DFT results

Task: estimate the r²SCAN result for Ga2AlBAs4 [R3m] (remark: without LO-TO splitting).
Answer: highest optical phonon frequency at Γ 640 cm⁻¹

Measurements on RuBr3 (BiI3-type honeycomb, R-3) find an ordered moment of 0.74 μB (for Ru, 3 K, neutron powder diffraction).
Q: What does rVV10 give for RuBr3 [C2/m, #12]?
A: The maximum local spin moment is 0.750 Bohr magnetons.

Q: What does r²SCAN give for WMo [Fd-3m, #227]?
A: The theoretical density is 14.73 g/cm3, the average nearest-neighbor distance ⟨dNN⟩ is 2.736 Å, the lattice parameter a is 6.319 Å and the shortest distance between tungsten and a neighbouring atom is 2.736 Å.

Q: What does r2SCAN+rVV10 give for InSb3Se4Te2 [R3m, #160]?
A: The mean atomic volume is 28.5 A^3/atom.

Task: estimate the HSE result for MgHg2Se2Te [Imm2, #44].
Answer: computed minimum direct band gap 0.840 eV

Q: What does HSE give for NbW3Si8 [Pmmm, #47]?
A: The lowest q = 0 optical phonon frequency ν_opt (minus sign if imaginary) is 143.0 cm⁻¹.

Q: What does optB88-vdW give for Mg3ZrTi2N6 [C2/m, #12]?
A: The formation energy per atom is -1.82 eV per atom.

Q: What does r²SCAN give for Al3Ru2 [P-3m1, #164]?
A: The lowest q = 0 optical phonon frequency ν_opt (minus sign if imaginary) is 151.6 cm⁻¹.